Within HSE06, ZnTe is found to have a calculated smallest direct gap of 1.973 eV. When it is measured, the band gap is 2.39 eV (2 K).
monoclinic AgSbS2 (space group C2/c) was studied in r²SCAN, where its calculated smallest direct gap equals 1.726 eV. In the lab, it shows a band gap of 1.7 eV (miargyrite).
SiC (space group P3m1) was studied in HSE06, where its calculated smallest direct gap equals 3.926 eV. As measured, SiC (cubic, F-43m) has a smallest direct gap of 6.0 eV (300 K).
Within LDA, trirutile MgTa2O6 is found to have a calculated smallest direct gap of 2.796 eV. Measurements on MgTa2O6 (P42/mnm) find a band gap of 4.28 eV (absorption edge in optical transmission).
Within HSE03, cubic perovskite PbTiO3 is found to have a calculated smallest direct gap of 2.488 eV.
Within HSE06, γ-Ge3N4 (space group Fd-3m) is found to have a calculated smallest direct gap of 3.221 eV.
Pb3Cd2Se5 (space group C2/m) (+2% biaxial strain in the (001) plane) was studied in LDA, where its calculated smallest direct gap equals 1.107 eV.
HfSiO4 (space group I-4m2) was studied in GW (G0W0 from PBE), where its calculated smallest direct gap equals 6.239 eV.
smithsonite (ZnCO3) (space group R-3c) (-3.6% uniaxial strain along [0001]) was studied in HSE06@PBE, where its calculated smallest direct gap equals 6.942 eV.
A sheet of As2S3 (+2% uniaxial strain in its plane, at right angles to a shortest lattice vector, other dimensions held) was studied in HSE06@PBE, where its calculated smallest direct gap equals 3.117 eV.
LiAuCl2 (space group P4/mmm) was studied in PBE, where its calculated smallest direct gap equals 0.564 eV.
Within HSEsol, In4AlGaAs4Sb2 (space group P3m1) is found to have a calculated smallest direct gap of 0.428 eV.
Within HSE06, rutile HfO2 is found to have a calculated smallest direct gap of 5.659 eV. In the lab, HfO2 (phase not stated) shows a smallest direct gap of 5.9 eV.
Within PBE, ordered Sc2Se1.5Te1.5 (space group C2) is found to have a calculated smallest direct gap of 0.774 eV.
VCoSi (space group F-43m) (-3% biaxial strain in the (001) plane, other dimensions held) was studied in PBEsol, where its calculated smallest direct gap equals 0.798 eV.
GaAl2P3 (space group Cm) (+1.5% uniaxial strain along [001]) was studied in PBE0@PBE, where its calculated smallest direct gap equals 3.185 eV.
Within HSE06, ordered In0.75Al0.25N (space group Pm) is found to have a calculated smallest direct gap of 1.317 eV.
Within GLLB-SC, Ba2TiSnO6 (space group P4mm) (+1% biaxial strain in the (001) plane) is found to have a calculated smallest direct gap of 4.641 eV.
antiperovskite Ca3SnO (+6.75% shear strain between [001] and [110]) was studied in HSE06, where its calculated smallest direct gap equals 0.196 eV.
Within PBEsol, ordered Sn0.5Ge0.5O2 (space group P21/c) (-0.8% biaxial strain in the (001) plane) is found to have a calculated smallest direct gap of 1.155 eV.
Within HSE03, ScNbO4 (space group P-4m2) is found to have a calculated smallest direct gap of 3.348 eV. Measurements on ScNbO4 (monoclinic wolframite-type, P2/c) find a band gap of 4.8 eV (powder, UV-vis diffuse reflectance).
4H-ZnS (started as P63mc (form 2)) was studied in PBE, where its calculated smallest direct gap equals 2.045 eV. Measurements on it find a band gap of 3.85 eV (4H).
A 2D slab of InS (+3.2% uniaxial strain in its plane, at right angles to a shortest lattice vector) was studied in HSE06+D3(BJ)-ATM, where its calculated smallest direct gap equals 2.693 eV.
Within HSE06@PBE, Pb2BiTaO6 (space group Amm2) (-2.25% biaxial strain in the (001) plane, other dimensions held) is found to have a calculated smallest direct gap of 2.462 eV.